Simulation summary

formula, space group, system, observed, method, remark, result
Be2GeSiN4, I-4, "temperature: 300, grain: 1000", -, Boltzmann equation in the hybrid HSE06, -, "mean lattice thermal conductivity at 300 K by the Boltzmann equation in HSE06 100.66 W/(m K); lattice thermal conductivity in its worst direction at 300 K by the Boltzmann equation in HSE06 94.34 W/(m K); ratio of the best direction's lattice thermal conductivity to the worst's at 300 K by the Boltzmann equation in HSE06 1.20; mean width of the phonons, as a share of their frequency, at 300 K by the Boltzmann equation in HSE06 0.18 %; share of the lattice thermal conductivity that is tunnelling between modes at 300 K by the Boltzmann equation in HSE06 0.08 %; mean lattice thermal conductivity in grains of 1000 nm at 300 K by the Boltzmann equation in HSE06 67.99 W/(m K)"
Sc3AsSe3, Pm-3m, temperature: 300, -, Boltzmann equation in the hybrid HSE06, -, "mean lattice thermal conductivity at 300 K by the Boltzmann equation in HSE06 6.99 W/(m K); lattice thermal conductivity in its worst direction at 300 K by the Boltzmann equation in HSE06 6.99 W/(m K); ratio of the best direction's lattice thermal conductivity to the worst's at 300 K by the Boltzmann equation in HSE06 1.00; mean width of the phonons, as a share of their frequency, at 300 K by the Boltzmann equation in HSE06 1.71 %; share of the lattice thermal conductivity that is tunnelling between modes at 300 K by the Boltzmann equation in HSE06 3.90 %"
BaCaSn2Te2O12, P312, temperature: 300, -, Boltzmann equation in the hybrid HSE06, -, "mean lattice thermal conductivity at 300 K by the Boltzmann equation in HSE06 5.60 W/(m K); lattice thermal conductivity in its worst direction at 300 K by the Boltzmann equation in HSE06 2.20 W/(m K); ratio of the best direction's lattice thermal conductivity to the worst's at 300 K by the Boltzmann equation in HSE06 3.32; mean width of the phonons, as a share of their frequency, at 300 K by the Boltzmann equation in HSE06 0.96 %; share of the lattice thermal conductivity that is tunnelling between modes at 300 K by the Boltzmann equation in HSE06 7.79 %"
BiMgSbTeO8, C2, temperature: 300, -, Boltzmann equation in the hybrid HSE06, -, "mean lattice thermal conductivity at 300 K by the Boltzmann equation in HSE06 5.71 W/(m K); lattice thermal conductivity in HSE06 at 300 K in the worst direction 3.90 W/(m K); ratio of the lattice thermal conductivity in HSE06 at 300 K in the best direction to that in the worst 2; mean width of the phonons, as a share of their frequency, in HSE06 at 300 K 1.3 %; share of the lattice thermal conductivity that is tunnelling between modes at 300 K by the Boltzmann equation in HSE06 6.69 %"
ordered InAs0.5P0.5, P-4m2, temperature: 300, -, Boltzmann equation in the hybrid HSE06, -, "mean lattice thermal conductivity at 300 K by the Boltzmann equation in HSE06 47.44 W/(m K); lattice thermal conductivity in its worst direction at 300 K by the Boltzmann equation in HSE06 45.41 W/(m K); ratio of the best direction's lattice thermal conductivity to the worst's at 300 K by the Boltzmann equation in HSE06 1.07; mean width of the phonons, as a share of their frequency, at 300 K by the Boltzmann equation in HSE06 0.85 %"
HgGa2GeP4, Pmn2_1, "temperature: 300, grain: 50", -, Boltzmann equation in the hybrid HSE06, -, "mean lattice thermal conductivity at 300 K by the Boltzmann equation in HSE06 13.25 W/(m K); lattice thermal conductivity in its worst direction at 300 K by the Boltzmann equation in HSE06 11.33 W/(m K); ratio of the best direction's lattice thermal conductivity to the worst's at 300 K by the Boltzmann equation in HSE06 1.28; mean width of the phonons, as a share of their frequency, at 300 K by the Boltzmann equation in HSE06 0.48 %; share of the lattice thermal conductivity that is tunnelling between modes at 300 K by the Boltzmann equation in HSE06 0.58 %; mean lattice thermal conductivity in HSE06 at 300 K in grains of 50 nm 3.7 W/(m K)"
RbTaN2, Pna2_1, temperature: 300, -, Boltzmann equation in the hybrid HSE06, -, "mean lattice thermal conductivity at 300 K by the Boltzmann equation in HSE06 1.46 W/(m K); lattice thermal conductivity in its worst direction at 300 K by the Boltzmann equation in HSE06 1.27 W/(m K); ratio of the best direction's lattice thermal conductivity to the worst's at 300 K by the Boltzmann equation in HSE06 1.34; mean width of the phonons, as a share of their frequency, at 300 K by the Boltzmann equation in HSE06 6.16 %; share of the lattice thermal conductivity that is tunnelling between modes at 300 K by the Boltzmann equation in HSE06 32.32 %"
ZrAuTl, F-43m, temperature: 300, -, Boltzmann equation in the hybrid HSE06, -, "mean lattice thermal conductivity at 300 K by the Boltzmann equation in HSE06 9.48 W/(m K); lattice thermal conductivity in its worst direction at 300 K by the Boltzmann equation in HSE06 9.48 W/(m K); ratio of the best direction's lattice thermal conductivity to the worst's at 300 K by the Boltzmann equation in HSE06 1.00; mean width of the phonons, as a share of their frequency, at 300 K by the Boltzmann equation in HSE06 0.80 %; share of the lattice thermal conductivity that is tunnelling between modes at 300 K by the Boltzmann equation in HSE06 1.00 %"
GaGeCN, R3m, "temperature: 300, grain: 20", -, Boltzmann equation in the hybrid HSE06, -, "mean lattice thermal conductivity at 300 K by the Boltzmann equation in HSE06 159.80 W/(m K); lattice thermal conductivity in its worst direction at 300 K by the Boltzmann equation in HSE06 156.65 W/(m K); ratio of the best direction's lattice thermal conductivity to the worst's at 300 K by the Boltzmann equation in HSE06 1.03; mean width of the phonons, as a share of their frequency, at 300 K by the Boltzmann equation in HSE06 0.17 %; share of the lattice thermal conductivity that is tunnelling between modes at 300 K by the Boltzmann equation in HSE06 0.19 %; mean lattice thermal conductivity in HSE06 at 300 K in grains of 20 nm 18.8 W/(m K)"
monoclinic GaAlO3, C2/m, "temperature: 300, grain: 20", -, Boltzmann equation in the hybrid HSE06, -, "mean lattice thermal conductivity at 300 K by the Boltzmann equation in HSE06 25.77 W/(m K); lattice thermal conductivity in its worst direction at 300 K by the Boltzmann equation in HSE06 19.35 W/(m K); ratio of the best direction's lattice thermal conductivity to the worst's at 300 K by the Boltzmann equation in HSE06 1.79; mean width of the phonons, as a share of their frequency, at 300 K by the Boltzmann equation in HSE06 0.96 %; share of the lattice thermal conductivity that is tunnelling between modes at 300 K by the Boltzmann equation in HSE06 1.11 %; mean lattice thermal conductivity in HSE06 at 300 K in grains of 20 nm 8 W/(m K)"
AgBe2AlO4, R-3m, temperature: 300, -, Boltzmann equation in the hybrid HSE06, -, "mean lattice thermal conductivity at 300 K by the Boltzmann equation in HSE06 62.73 W/(m K); lattice thermal conductivity in its worst direction at 300 K by the Boltzmann equation in HSE06 25.93 W/(m K); ratio of the best direction's lattice thermal conductivity to the worst's at 300 K by the Boltzmann equation in HSE06 3.13; mean width of the phonons, as a share of their frequency, at 300 K by the Boltzmann equation in HSE06 0.50 %; share of the lattice thermal conductivity that is tunnelling between modes at 300 K by the Boltzmann equation in HSE06 0.48 %"
zircon-type yttrium orthovanadate, -, temperature: 300, "thermal conductivity = 8.9 W/(m K) (in the basal plane, 295 K, quasi-one-dimensional flash method)", Boltzmann equation in the hybrid HSE06, -, "mean lattice thermal conductivity at 300 K by the Boltzmann equation in HSE06 8.90 W/(m K); lattice thermal conductivity in HSE06 at 300 K in the worst direction 7.60 W/(m K); ratio of the best direction's lattice thermal conductivity to the worst's at 300 K by the Boltzmann equation in HSE06 1.49; mean width of the phonons, as a share of their frequency, at 300 K by the Boltzmann equation in HSE06 1.90 %"
Al7Sn2GeSiSb7, P3m1, temperature: 300, -, Boltzmann equation in the hybrid HSE06, -, "mean lattice thermal conductivity at 300 K by the Boltzmann equation in HSE06 39.59 W/(m K); lattice thermal conductivity in its worst direction at 300 K by the Boltzmann equation in HSE06 30.65 W/(m K); ratio of the best direction's lattice thermal conductivity to the worst's at 300 K by the Boltzmann equation in HSE06 1.44; mean width of the phonons, as a share of their frequency, at 300 K by the Boltzmann equation in HSE06 0.21 %"
Hf3V4O16, P-1, temperature: 300, -, Boltzmann equation in the hybrid HSE06, -, "mean lattice thermal conductivity at 300 K by the Boltzmann equation in HSE06 2.03 W/(m K); lattice thermal conductivity in its worst direction at 300 K by the Boltzmann equation in HSE06 1.80 W/(m K); ratio of the best direction's lattice thermal conductivity to the worst's at 300 K by the Boltzmann equation in HSE06 1.24; mean width of the phonons, as a share of their frequency, at 300 K by the Boltzmann equation in HSE06 2.97 %; share of the lattice thermal conductivity that is tunnelling between modes at 300 K by the Boltzmann equation in HSE06 34.53 %"
SrCeCu2O4, C2/m, "temperature: 300, grain: 50", -, Boltzmann equation in the hybrid HSE06, -, "mean lattice thermal conductivity at 300 K by the Boltzmann equation in HSE06 11.69 W/(m K); lattice thermal conductivity in its worst direction at 300 K by the Boltzmann equation in HSE06 8.50 W/(m K); ratio of the best direction's lattice thermal conductivity to the worst's at 300 K by the Boltzmann equation in HSE06 1.93; mean width of the phonons, as a share of their frequency, at 300 K by the Boltzmann equation in HSE06 2.27 %; share of the lattice thermal conductivity that is tunnelling between modes at 300 K by the Boltzmann equation in HSE06 1.48 %; mean lattice thermal conductivity in HSE06 at 300 K in grains of 50 nm 4.5 W/(m K)"
HoCo3O6, C2/m, temperature: 300, -, Boltzmann equation in the hybrid HSE06, -, "mean lattice thermal conductivity at 300 K by the Boltzmann equation in HSE06 31.95 W/(m K); lattice thermal conductivity in HSE06 at 300 K in the worst direction 13.54 W/(m K); ratio of the lattice thermal conductivity in HSE06 at 300 K in the best direction to that in the worst 3.4; mean width of the phonons, as a share of their frequency, in HSE06 at 300 K 0.6 %; share of the lattice thermal conductivity that is tunnelling between modes at 300 K by the Boltzmann equation in HSE06 0.82 %"
TiPdPb, F-43m, temperature: 300, -, Boltzmann equation in the hybrid HSE06, -, "mean lattice thermal conductivity at 300 K by the Boltzmann equation in HSE06 10.05 W/(m K); lattice thermal conductivity in its worst direction at 300 K by the Boltzmann equation in HSE06 10.05 W/(m K); ratio of the best direction's lattice thermal conductivity to the worst's at 300 K by the Boltzmann equation in HSE06 1.00; mean width of the phonons, as a share of their frequency, at 300 K by the Boltzmann equation in HSE06 1.01 %; share of the lattice thermal conductivity that is tunnelling between modes at 300 K by the Boltzmann equation in HSE06 0.85 %"
CsBaSb, P6_3/mmc, temperature: 300, -, Boltzmann equation in the hybrid HSE06, -, "mean lattice thermal conductivity at 300 K by the Boltzmann equation in HSE06 0.67 W/(m K); lattice thermal conductivity in its worst direction at 300 K by the Boltzmann equation in HSE06 0.66 W/(m K); ratio of the best direction's lattice thermal conductivity to the worst's at 300 K by the Boltzmann equation in HSE06 1.02; mean width of the phonons, as a share of their frequency, at 300 K by the Boltzmann equation in HSE06 7.20 %; share of the lattice thermal conductivity that is tunnelling between modes at 300 K by the Boltzmann equation in HSE06 14.00 %"
AlWO4, C2/m, temperature: 300, -, Boltzmann equation in the hybrid HSE06, -, "mean lattice thermal conductivity at 300 K by the Boltzmann equation in HSE06 33.45 W/(m K); lattice thermal conductivity in its worst direction at 300 K by the Boltzmann equation in HSE06 18.78 W/(m K); ratio of the best direction's lattice thermal conductivity to the worst's at 300 K by the Boltzmann equation in HSE06 2.51; mean width of the phonons, as a share of their frequency, at 300 K by the Boltzmann equation in HSE06 0.88 %; share of the lattice thermal conductivity that is tunnelling between modes at 300 K by the Boltzmann equation in HSE06 1.46 %"
sodium cuprate(III), C2/m, temperature: 300, -, Boltzmann equation in the hybrid HSE06, -, "mean lattice thermal conductivity at 300 K by the Boltzmann equation in HSE06 16.57 W/(m K); lattice thermal conductivity in its worst direction at 300 K by the Boltzmann equation in HSE06 4.14 W/(m K); ratio of the best direction's lattice thermal conductivity to the worst's at 300 K by the Boltzmann equation in HSE06 9.16; mean width of the phonons, as a share of their frequency, at 300 K by the Boltzmann equation in HSE06 2.16 %; share of the lattice thermal conductivity that is tunnelling between modes at 300 K by the Boltzmann equation in HSE06 1.63 %"
chalcopyrite zinc germanium nitride, -, temperature: 300, -, Boltzmann equation in the hybrid HSE06, -, "mean lattice thermal conductivity at 300 K by the Boltzmann equation in HSE06 65.46 W/(m K); lattice thermal conductivity in HSE06 at 300 K in the worst direction 63.0 W/(m K); ratio of the best direction's lattice thermal conductivity to the worst's at 300 K by the Boltzmann equation in HSE06 1.12; mean width of the phonons, as a share of their frequency, at 300 K by the Boltzmann equation in HSE06 0.64 %; share of the lattice thermal conductivity that is tunnelling between modes at 300 K by the Boltzmann equation in HSE06 0.46 %"
Sn2Ta2O9, P2/m, "temperature: 300, grain: 20", -, Boltzmann equation in the hybrid HSE06, -, "mean lattice thermal conductivity at 300 K by the Boltzmann equation in HSE06 10.83 W/(m K); lattice thermal conductivity in its worst direction at 300 K by the Boltzmann equation in HSE06 5.08 W/(m K); ratio of the best direction's lattice thermal conductivity to the worst's at 300 K by the Boltzmann equation in HSE06 2.91; mean width of the phonons, as a share of their frequency, at 300 K by the Boltzmann equation in HSE06 1.80 %; share of the lattice thermal conductivity that is tunnelling between modes at 300 K by the Boltzmann equation in HSE06 4.00 %; mean lattice thermal conductivity in HSE06 at 300 K in grains of 20 nm 5.3 W/(m K)"
Ni11Ge2O16, P-1, temperature: 300, -, Boltzmann equation in the hybrid HSE06, "without scattering by spins, k-mesh untested", mean lattice thermal conductivity at 300 K by the Boltzmann equation in HSE06 14.12 W/(m K); lattice thermal conductivity in its worst direction at 300 K by the Boltzmann equation in HSE06 12.99 W/(m K); ratio of the best direction's lattice thermal conductivity to the worst's at 300 K by the Boltzmann equation in HSE06 1.19
beta-K2SO4-type barium orthosilicate, -, temperature: 300, -, Boltzmann equation in the hybrid HSE06, -, "mean lattice thermal conductivity at 300 K by the Boltzmann equation in HSE06 0.88 W/(m K); lattice thermal conductivity in its worst direction at 300 K by the Boltzmann equation in HSE06 0.75 W/(m K); ratio of the best direction's lattice thermal conductivity to the worst's at 300 K by the Boltzmann equation in HSE06 1.29; mean width of the phonons, as a share of their frequency, in HSE06 at 300 K 7.6 %; share of the lattice thermal conductivity that is tunnelling between modes at 300 K by the Boltzmann equation in HSE06 41.60 %"